First-principles data

According to HISS, a (001) thin film of Hf<sub>2</sub>IrPd (≈9-Å-thick layer with the outermost Ir substituted by Rh, indices in the ordered crystal's lattice basis) has a calculated E<sub>gap</sub> of 0.0 eV.
At the hybrid DFT (HSE06) level, a (11-20)-oriented surface of ordered Ga<sub>0.4</sub>Al<sub>0.6</sub>As<sub>0.4</sub>Sb<sub>0.6</sub> in R3m (8.4 Å thin film) shows a calculated E<sub>gap</sub> of 1.4 eV.
According to HSE12, a (010)-oriented surface of Ba<sub>2</sub>Se<sub>3</sub> in Cmc2<sub>1</sub> (13.2 Å thin film) has a calculated E<sub>gap</sub> of 2.5 eV.
According to WC, a (10-10)-oriented surface of AgIn<sub>3</sub>Pt<sub>2</sub>Y<sub>3</sub> in P-62m (13.3 Å thin film) has a calculated E<sub>gap</sub> of 0.0 eV.
According to hybrid DFT (HSE06), a (100)-oriented surface of Au<sub>2</sub>CaSi<sub>2</sub> in I4/mmm (8.6 Å thin film) has a calculated E<sub>gap</sub> of 0.0 eV.
At the GW (G0W0@r²SCAN) level, a 2D sheet of ordered W<sub>0.5</sub>Mo<sub>0.5</sub>S<sub>1.5</sub>Se<sub>0.5</sub> in Cm (1 layer thick) shows a calculated E<sub>gap</sub> of 2.6 eV.
According to HISS, a (001)-oriented surface of GeSc<sub>3</sub>Te<sub>2</sub> in Fddd (18.0 Å thin film) has a calculated E<sub>gap</sub> of 0.0 eV.
According to HSEsol, the (010) surface of NbCoAl in Pnma (3.9 Å film) has a calculated E<sub>gap</sub> of 0.0 eV.
According to HSE06+D3(BJ), a 2D sheet of titanium(IV) telluride in R-3m (2-layer) has a calculated E<sub>gap</sub> of 0.0 eV. When bulk TiTe2 (P-3m1) is measured, the band gap is 0 eV (metallic, no gap).
According to hybrid DFT (HSE06), ordered Sn<sub>1.5</sub>Si<sub>1.5</sub>C in Pmm2 has a calculated E<sub>gap</sub> of 0.0 eV.
At the hybrid DFT (HSE06) level, ordered In<sub>0.5</sub>Al<sub>0.5</sub>S in C2 shows a calculated E<sub>gap</sub> of 1.9 eV.
According to hybrid DFT (HSE06), a (10-11)-oriented surface of rubidium hexachlorohafnate in R-3 (11.6 Å thin film) has a calculated E<sub>gap</sub> of 5.6 eV.
According to vdW-DF-cx, a (110)-oriented surface of CTiV in I4<sub>1</sub>md (6.4 Å thin film) has a calculated E<sub>gap</sub> of 0.0 eV.
At the hybrid DFT (HSE06) level, a (11-20)-oriented surface of F<sub>6</sub>InMnV in P312 (11.0 Å thin film) (remark: doubtful: the cells may differ in a second way, such as a distortion that only some of them made, so their differences needn't come from the stated change) shows a calculated E<sub>gap</sub> of 3.0 eV.
According to hybrid DFT (HSE06), a (0001)-oriented surface of InNi<sub>3</sub> in P6<sub>3</sub>/mmc (8.3 Å thin film) has a calculated E<sub>gap</sub> of 0.0 eV. Measurements on bulk InNi3 (P63/mmc) find a band gap of 0 eV (a metal, no gap).
According to hybrid DFT (HSE06), a (100)-oriented surface of ordered In<sub>0.8</sub>Al<sub>0.2</sub>P<sub>0.8</sub>As<sub>0.2</sub> in I-4m2 (6.2 Å thin film) has a calculated E<sub>gap</sub> of 0.9 eV.